Computed values

At the AM05 level, sphalerite zinc monoselenide shows a max. Γ phonon freq. (computed cell) of 211.8 cm⁻¹. At the SevenNet-0 (machine-learned potential) level, face-centered tetragonal indium metal (remark: doubtful: it relaxed to a cell whose proportions differ from the given one's by over 8%) shows an atomic volume of 27.7 Å³/atom. Experimentally, it has a volume of 26.02 Å³/atom (diffraction). At the HSE06@PBE level, an isolated sheet of magnesium lead oxide (MgPbO₂) (space group P4mm) (4 layers) (remark: doubtful) shows an ionization energy of 5.21 eV. At the DFT-PBEsol level, Ge₇SnSi₂ (space group Imm2) shows an atomic volume of 23.4 Å³/atom. According to DFT (LDA), an isolated sheet of SnGeS₄ (space group P2/m) (2 layers) has a theoretical energy band gap of 0.70 eV. According to DFT-r2SCAN, a neutral Te vacancy (site 1 of 2) in Cd6SSe3Te2 (space group P3m1) (36-atom cell) has an average outward movement of the atoms coordinating the defect site of -0.393 Å and a maximum host-atom displacement Δr_max of 0.710 Å. At the PW91 level, the (100) surface of HfTiSi2 (space group Pmn21) (5.5 Å film) shows a vacuum work function of 3.97 eV. At the DFT-PBEsol level, the (110) In₃AsP₂ surface (space group P4mm) (5.6 Å film) (remark: doubtful) shows a N(EF) of 0.342 states/eV per atom. At the optB88-vdW level, the (100) surface plane of strontium copper antimonide (SrCu₂Sb₂) (space group P4/nmm) (4.5 Å film) shows a vacuum work function of 4.00 eV. At the DFT-PBE level, Ga substituting for Pb in α-PbF2 (space group Pnma) (1 in 8) (remark: doubtful: it includes the strain energy of another functional's geometry) shows a substitution energy E_sub of 1.54 eV. At the DFT-PBE level, a neutral hydrogen interstitial in magnesium aluminum niobium oxide (Mg₄AlNbO₈) (space group I4̄) (28-atom cell) shows a maximum host-atom displacement Δr_max of 0.302 Å. According to LAK, a magnesium-for-sodium substitution in O3-RhNaO₂ (under -3% of biaxial strain in the (0001) plane, 25% Mg) has a total spin magnetic moment of the cell of 1 μB and a maximum site-projected spin moment of 0.841 μB. According to DFT-PBEsol, LiNbO3-type zinc metatitanate (space group R3c) has a cell parameter a of 5.078 Å, a unit cell dimension c of 13.73 Å, a density of 5.239 g cm⁻³, a mean NN distance of 1.892 Å and a mean interatomic distance between titanium and its 3 nearest neighbouring atoms of 1.862 Å. When ZnTiO3 (R3c) is measured, a = 5.095, c = 13.718 Å (LiNbO3 type). When ZnTiO3 (R-3) is measured, the density is 5.12 g/cm³ (298 K). According to DFT-PBEsol, GaInNAs (space group Pmc2₁) has a density of 6.142 g cm⁻³, a mean NN distance of 2.175 Å, a cell parameter a of 3.570 Å, a b of 6.589 Å, a unit cell dimension c of 6.286 Å and a mean interatomic distance between indium and its 2 nearest neighbouring atoms of 2.185 Å. According to DFT-PBE, the (110) surface of zinc-blende AlAs (space group F-43m) (6.1 Å film) has a surface formation energy of 0.76 J/m^2. According to DFT-HSE06, an isolated sheet of Sb₂SeTe₂ (space group R3m) (2 layers) has a theoretical energy band gap of 0.57 eV. Experimentally, bulk Sb2SeTe2 (alloy, R-3m) has a band gap of 0.38 eV (4.2 K, infrared transmission).